Computed values

[PET-OMat-S (machine-learned potential)] VCr3C4 [Pmmm] (remark: without LO-TO splitting): ω_max(Γ) = 695 cm⁻¹
[rVV10] Al4TeSeS2 [P3m1] (remark: without LO-TO splitting): ω_max(Γ) = 446 cm⁻¹
[rVV10] Ge2SSe [Pmn2_1] (remark: without LO-TO splitting): ω_max(Γ) = 287 cm⁻¹
[PET-OMat-S (machine-learned potential)] Ta3V8W [R3m] (remark: without LO-TO splitting): ω_max(Γ) = 382 cm⁻¹
[GGA-PBE] HfSTe, nanosheet (remark: without LO-TO splitting): ω_max(Γ) = 298 cm⁻¹
[SevenNet-l3i5 (machine-learned potential)] InLaNb2O7 [I-4m2] (remark: without LO-TO splitting): ω_max(Γ) = 805 cm⁻¹
[RPBE] Pb2SSe [R-3m] (remark: without LO-TO splitting): ω_max(Γ) = 181 cm⁻¹
[SevenNet-0+D3(BJ) (machine-learned potential)] BaF6GaLi [P-31c] (remark: without LO-TO splitting): ω_max(Γ) = 530 cm⁻¹
[GGA-PBEsol] NaSb [P4/mmm], constrained to the NaBi lattice (remark: without LO-TO splitting): ω_max(Γ) = 150 cm⁻¹
[GGA-PBEsol] In2AlAsSb2 [P3m1], +1% biaxial strain in the (0001) plane (remark: without LO-TO splitting): ω_max(Γ) = 309 cm⁻¹
[PET-OMat-S (machine-learned potential)] wurtzite GaN [P63mc], +1.5% biaxial strain in the (0001) plane (remark: without LO-TO splitting): ω_max(Γ) = 656 cm⁻¹ [measured: unstrained GaN (P63mc): highest zone-centre phonon 692 cm⁻¹ (300 K, inelastic x-ray scattering)]
[GGA-PBE] GeO6Ti2 [C222] (remark: without LO-TO splitting): ω_max(Γ) = 968 cm⁻¹
[PET-OMAD-S (machine-learned potential)] InAlN2 [P3m1] (remark: without LO-TO splitting): ω_max(Γ) = 702 cm⁻¹
[EAM (force field)] CoNi2Pt [Cmmm] (remark: without LO-TO splitting): ω_max(Γ) = 289 cm⁻¹
[PET-OMat-S (machine-learned potential)] GeN2OSi [Cm], -1% isotropic strain within the (001) plane (remark: without LO-TO splitting): ω_max(Γ) = 964 cm⁻¹
[PET-MAD-S 1.6 (machine-learned potential)] P2SZr2 [P6_3/mmc] (remark: doubtful: it relaxed to a cell whose proportions differ from the given one's by over 8%; without LO-TO splitting): ω_max(Γ) = 372 cm⁻¹
[CHGNet 0.3.0 (machine-learned potential)] ε-FeSi (remark: without LO-TO splitting): ω_max(Γ) = 216 cm⁻¹ [measured: highest zone-centre phonon 466 cm⁻¹ (cubic, single crystal, 20 K, infrared reflectivity with Kramers-Kronig analysis)]
[rigid-ion Morse (force field)] O3SrTi [P4mm] (remark: doubtful; without LO-TO splitting): ω_max(Γ) = 691 cm⁻¹ [measured: O3SrTi (cubic perovskite, Pm-3m): highest zone-centre phonon 546.1 cm⁻¹ (single crystal, 300 K, FTIR reflectivity)]
[EAM (force field)] hunchunite (Au2Pb), +0.8% isotropic strain within the (001) plane (remark: without LO-TO splitting): ω_max(Γ) = 126 cm⁻¹
[MACE-MPA-0 (machine-learned potential)] CaOsS3 [Pnma] (remark: without LO-TO splitting): ω_max(Γ) = 373 cm⁻¹
[GGA-PBE] CuScSe4Zn2 [I-42m], constrained to the CuZn2AlSe4 lattice (remark: without LO-TO splitting): ω_max(Γ) = 288 cm⁻¹
[GGA-PBEsol] FMg2ScSe3 [P-6m2], +1.5% isotropic strain within the (0001) plane (remark: without LO-TO splitting): ω_max(Γ) = 338 cm⁻¹
[GGA-PBE] wurtzite CdTe [P6_3mc] (remark: without LO-TO splitting): ω_max(Γ) = 134 cm⁻¹ [measured: CdTe (F-43m): highest zone-centre phonon 141 cm⁻¹ (Raman scattering)]
[GGA-PBEsol] Ga4PAs2Sb [I-42m] (remark: without LO-TO splitting): ω_max(Γ) = 347 cm⁻¹
[GGA-PBEsol] PtS [P42/mmc], +0.5% biaxial strain in the (100) plane (remark: without LO-TO splitting): ω_max(Γ) = 469 cm⁻¹
[GGA-PBE] rock-salt NbC [Fm-3m] (remark: without LO-TO splitting): ω_max(Γ) = 517 cm⁻¹ [measured: zone-centre TO phonon 17 THz, or 567 cm⁻¹ (zone-centre optical mode, TO and LO not distinguished)]
[SevenNet-0 (machine-learned potential)] CaFe2OS2 [Pmmn] (remark: without LO-TO splitting): ω_max(Γ) = 527 cm⁻¹
[MACE-MPA-0 (machine-learned potential)] La2NiO6V [P4/mmm] (remark: without LO-TO splitting): ω_max(Γ) = 631 cm⁻¹
[r²SCAN] MgAgAs-type AuLuSn (remark: without LO-TO splitting): ω_max(Γ) = 142 cm⁻¹
[GGA-PBEsol] WSeTe, sheet, +0.5% biaxial strain in its plane (remark: without LO-TO splitting): ω_max(Γ) = 283 cm⁻¹
[GGA-PBE] Cd2MgS5Zn2 [R3m] (remark: without LO-TO splitting): ω_max(Γ) = 371 cm⁻¹
[GFN1-xTB (tight binding)] AlAs4Ga3 [Amm2], shear strain of +6.75% between the [100] and [010] directions (remark: without LO-TO splitting): ω_max(Γ) = 316 cm⁻¹